DFT results

formula; symmetry; case; method; remark; result; experiment
Ba2Bi2O5; P21/c; +2.4% biaxial strain in the (001) plane; DFT (r2SCAN); -; "a 7.595 Å; b lattice parameter 7.724 Å; unit-cell edge length c 6.014 Å; ρ 7.377 g/cc; average nearest-neighbor distance 2.231 Å; shortest center-to-vertex distance in the Bi coordination polyhedron 2.084 Å"; Ba2Bi2O5 (P21/c): a = 7.341, b = 7.579, c = 6.072 Å (synchrotron X-ray and neutron powder diffraction, on the paper's own axes)
LN; P4mm; -; PET-MAD-S 1.6 (machine-learned potential); -; volume per atom 12.6 Å³ per atom; LiNbO3 (R3c): volume = 10.62 Å³/atom (293 K, diffraction)
cubic SrTiO3; Pm-3m; -4.5% uniaxial strain along [111], other dimensions held; GW (G₀W₀@PBE); -; calculated direct band gap 3.480 eV; unstrained SrTiO3 (cubic perovskite, Pm-3m): smallest direct gap = 3.77 eV (single crystal, 300 K, spectroscopic ellipsometry)
B1-molybdenum mononitride; Fm-3m; -; PET-OMat-S (machine-learned potential); without LO-TO splitting; top zone-centre optical mode 209 cm^-1; -